Simulation summary

r2SCAN+U gives monoclinic Li2Ni2Mo3O12 [C2/c] a shear modulus of 22 GPa and a Young's modulus of 60 GPa. DFT (r2SCAN) predicts that tetragonal DyRh2Ge2 [I4/mmm] has a formation energy of -0.96 eV/atom. r2SCAN+rVV10, against HSE06's band edges predicts that P_S in monoclinic RbTm5S8 [C2/m] (remark: 4f levels left out) has a defect's deepest level, from the nearer band edge of 1.21 eV and a dopant acceptor level above the valence-band top of 1.21 eV. Experimentally, KTbS2 (R-3m) has a volume of 25.94 Å³/atom (295 K, diffraction). B3LYP predicts that rhombohedral KTbS2 [R-3m] has a volume of 27.1 Å³/atom. r2SCAN+rVV10 predicts that monoclinic Y2C3Te [C2/m] has a volume of 22.6 Å³/atom. DFT (r2SCAN) gives orthorhombic BeAl2SiN4 [Pna2_1] a density of 3.27 g/cm³, an energy above competing phases of 28 meV/atom and a cohesive energy of 5.84 eV/atom. In the lab, BN (phase not stated) shows a density of 2.25 g/cm³ (300 K) and a cohesive energy of 6.68 eV per atom (bulk 3D crystal). r2SCAN+rVV10 gives orthorhombic BN [Fmm2] a density of 2.31 g/cm³, an energy above competing phases of -1227 meV/atom and a cohesive energy of 6.96 eV/atom. DFT (r2SCAN) gives orthorhombic Ni12Pd4B(001) [Cmcm] a surface energy of 2.02 J/m2. DFT (r2SCAN) predicts that Li4Sc3Zr7Ir8Cu3Sn6Sb4 [Pm] has a density of 9.55 g/cm³ and a cohesive energy of 5.30 eV/atom. DFT (r2SCAN) gives H_i in hexagonal HfTaN2 [P6_3/mmc] a binding energy of one added H atom of -1.33 eV, a volume that one added H atom takes up of 3.8 Å³ and a change of the cell's net moment with one H atom added of 0.00 μB. DFT (r2SCAN) predicts that monoclinic Pd7Al12 [Pm] has a net magnetic moment of 0.00 μB/atom. r2SCAN+U gives Va_O[0] in monoclinic NiGe(OH)6 [P2_1] (under oxygen-rich conditions) a formation energy of 3.93 eV. r2SCAN+rVV10 gives monoclinic NaSn6Ge24TcTe32 [Cm] a formation energy of -0.08 eV/atom. DFT (r2SCAN) gives tetragonal Ti3Os5Ge2 [P4/mbm] a shear modulus of 98 GPa and a Young's modulus of 259 GPa. DFT (r2SCAN) gives rhombohedral TiV2Tc2 [R-3m] a bulk modulus of 219 GPa. DFT (r2SCAN) predicts that tetragonal DyAsTe [P4/nmm] has a density of 8.09 g/cm³, an energy above competing phases of 47 meV/atom and a states at Fermi level of 0.31 per eV per atom. DFT (r2SCAN) gives rhombohedral Rh4Pd2Pt [R-3m] (remark: the magnetic order is undecided) a net magnetic moment of 0.00 μB/atom. the study of a defect (r2SCAN+rVV10, along one configuration coordinate) predicts that C_N in monoclinic ordered HfNI0.5Br0.5 [P2_1/m] has a room-temperature width of the acceptor's emission band of 0.39 eV and a defect's Huang-Rhys factor of 7.5. DFT (r2SCAN) predicts that the (010) surface of ScNiAl [Cmcm] (no spin) has a surface energy of 1.60 J/m2. DFT (r2SCAN) gives hexagonal CsPaAs2 [P6_3/mmc] a net magnetic moment of 0.00 μB/atom. In the lab, Zn2SiO4 (Imma) shows a density of 5.34 g/cm³ (beta (modified spinel)). DFT (r2SCAN) predicts that wadsleyite-type Zn2SiO4 has a density of 5.35 g/cm³, an energy above competing phases of 83 meV/atom and a cohesive energy of 4.89 eV/atom. DFT (r2SCAN) gives ScRu2Al [Fm-3m] a bulk modulus of 180 GPa. DFT (r2SCAN) gives tetragonal Ta5W17GeAs [I4mm] a formation energy of -0.07 eV/atom. hybrid DFT (HSE06) gives trigonal La6MgAl3AsSe13 [P3] a theoretical band gap of 2.43 eV. Measurements on MgSiP2 (chalcopyrite, I-42d) find a density of 2.3 g/cm³ (298 K, X-ray). DFT (r2SCAN) gives orthorhombic MgSiP2 [Pmc2_1] a density of 2.27 g/cm³ and a cohesive energy of 3.76 eV/atom. r2SCAN (on a learned potential's structures, which DFT didn't relax again where its forces were small, with any size correction from that potential's own relaxations) predicts that tetragonal CeThO4 [I4_1/amd] (ion: Cu, by: interstitial, directions: 1) has a migration barrier for interstitial Cu along the easiest path of 1.91 eV. DFT (r2SCAN) gives rhombohedral MgMoN2 [R3m] (elements: metals) an energy of the cheapest swap of two unlike atoms of 5.22 eV. DFT (r2SCAN) gives triclinic NaSr4GdAg6(AsO4)6 [P1] a volume of 14.7 Å³/atom. DFT (r2SCAN) gives monoclinic ordered Mg0.25Zn0.75AlBO4 [Pm] a volume of 8.7 Å³/atom. r2SCAN+rVV10 predicts that monoclinic Be3ReO2(OH)N2 [Pm] has a formation energy of -1.90 eV/atom. hybrid DFT (HSE06) gives trigonal Li6HfZr2N6 [P-31m] a theoretical band gap of 2.81 eV. r2SCAN+rVV10 predicts that monoclinic Hg3O2Cl2 [P2_1/c] has a bulk modulus of 27 GPa.